Simulation summary

Crystal & Space group & Case & measured & Functional & Formation energy per atom [eV atom⁻¹] \\
\hline
LiHfCuP2 & P3m1 & - & - & r2SCAN meta-GGA & -0.9 \\
Fe$_{2}$Hf$_{3}$H$_{8}$ & Cmmm, orthorhombic & - & - & r2SCAN meta-GGA & -0.3 \\
FeF3 & Fd-3m & - & FeF3 (D0_12, R-3c): formation enthalpy = -1041.8 kJ/mol (298 K) & r2SCAN+U+rVV10 & -2.6 \\
Gd & P6/mmm, hexagonal & - & - & DFT (PBE) & 0.0 \\
Cu$_{8}$Cs$_{3}$Se$_{8}$ & Cm, monoclinic & spin-unpolarized & - & r2SCAN+rVV10 & -0.5 \\
V$_{4}$Na$_{3}$O$_{8}$ & Pmm2, orthorhombic & - & - & r2SCAN meta-GGA & -2.4 \\
Ca3Sn2 & P4/mbm & - & - & r2SCAN meta-GGA & -0.7 \\
NaK$_{2}$As & P6$_{3}$/mmc, hexagonal & - & - & r2SCAN+rVV10 & -0.5 \\
SnKCl$_{3}$ & Pnma, orthorhombic & - & - & r2SCAN+rVV10 & -1.6 \\
Ba2Fe2O5 & Pmma & - & - & r2SCAN+U & -2.3 \\
Pt$_{2}$CoNb & I4/mmm, tetragonal & - & - & r2SCAN meta-GGA & -0.6 \\
VAlO$_{4}$ & F$\bar{4}$3m, cubic & - & - & DFT (PBEsol) & -2.6 \\
beta-HfNCl & - & - & - & r2SCAN+rVV10 & -2.2 \\
TcAs & Pnma, orthorhombic & - & - & r2SCAN+rVV10 & -0.3 \\
RhV & P4/mmm, tetragonal & - & - & r2SCAN meta-GGA & -0.4 \\
Al$_{3}$LuLa$_{2}$ & P6$_{3}$/mmc, hexagonal & - & - & r2SCAN meta-GGA & -0.4 \\
GaCdLiF$_{6}$ & P$\bar{3}$1c, trigonal & - & - & r2SCAN meta-GGA & -2.9 \\
CaFeO$_{4}$B & Ama2, orthorhombic & - & - & r2SCAN meta-GGA & -2.5 \\
Ga$_{3}$SrTe$_{4}$ & R$\bar{3}$m, rhombohedral & - & - & r2SCAN+rVV10 & -0.8 \\
PbPd$_{2}$Rb & R$\bar{3}$m, rhombohedral & - & - & r2SCAN meta-GGA & -0.2 \\
Ir$_{5}$Fe$_{2}$Zr & I4/mmm, tetragonal & - & - & DFT (PBE) & -0.4 \\
Fe$_{6}$MnAs & I4/mmm, tetragonal & - & - & r2SCAN meta-GGA & 0.0 \\
P$_{2}$I$_{4}$NH$_{3}$ & P1, triclinic & - & - & r2SCAN+D4 & -0.2 \\
Cu$_{3}$SbSe$_{3}$ & R$\bar{3}$, rhombohedral & - & Cu3SbSe3 (Pnma): formation enthalpy = -164 kJ/mol (at 298 K, by electromotive force measurements) & r2SCAN meta-GGA & -0.1 \\